DFT results

monoclinic Ag2CuRbTe2 in C2/m; r2SCAN+rVV10; volume 27 Å³/atom
monoclinic DyO6Pb2Ta in C2/c; HSE06 (remark: 4f levels left out); calculated band gap 3.7 eV
orthorhombic BaHgSTe in Cmc2_1; the Wannier-Mott model (on r2SCAN's masses and permittivity); binding energy of the exciton by the Wannier-Mott model 0.038 eV; radius of the exciton by the Wannier-Mott model 23.3 Å
hexagonal B2CdLi2(0001) slab in P-6m2; r2SCAN; surface energy 0.5 J/m2
tetragonal LuOPZn in P4/nmm; r2SCAN; net moment 0.0 μB/atom
matlockite-type BaBrF; r2SCAN; calculated least direct gap 5.41 eV; vs experiment: band gap 8.3 eV (excitation spectrum threshold)
Li2B4O7 in I41cd; r2SCAN; volume 9 Å³/atom; vs experiment: volume 8.89 Å³/atom (diffraction)
tetragonal BaFORb in P4/mmm; r2SCAN+rVV10; volume 21 Å³/atom
wurtzite AlP in P6_3mc; r2SCAN, at 300 K with vibrations; volume at 300 K with vibrations by r2SCAN 20.69 Å³ per atom
PbNbSe2 in P-6m2; r2SCAN+rVV10; density 7.85 g/cm³; energy above competing phases -17 meV/atom; cohesive energy 4.66 eV/atom; states at Fermi level 0.45 per eV per atom
1T'-TaTe2 in C2/m; r2SCAN+rVV10; share of sunlight that a flat surface absorbs 56 %; plasmonic quality −ε1/ε2 at 633 nm 0.00; reflectance at 633 nm 42 %
tetragonal AuCsI2Pd5 in P4/mmm; r2SCAN; volume 24 Å³/atom
orthorhombic Al2CO in Pmc2_1; r2SCAN; mean electron mass 0.33 m_e
tetragonal B2Co2Y in I4/mmm; r2SCAN; share of sunlight that a flat surface absorbs 48 %; plasmonic quality −ε1/ε2 at 633 nm 0.00; reflectance at 633 nm 51 %; contrast of the reflectance between polarisations at 633 nm 0 points; ratio of the second-greatest to the greatest of the three principal plasma energies 0.77
orthorhombic Be2S3Zn in Imm2, temperature: 300, bands: hse06, carriers: holes, doping: 19; phonons at Γ and the response to a field (r2SCAN); static permittivity, as AMSET was given it 7.7; polar phonon's effective energy 55 meV
Na2Be(CO3)2 in C2; r2SCAN; static permittivity 5